DFT results

Formula & Space group & System & Method & Volume [Å³ per atom] & expt. \\
\hline
C18H8B2N4O4 & P-1, no. 2 & 2 GPa & r²SCAN+D3(BJ) & 9.9 & C18H8B2N4O4 (P-1) at ambient pressure: volume = 11.64 Å³/atom (173 K, diffraction) \\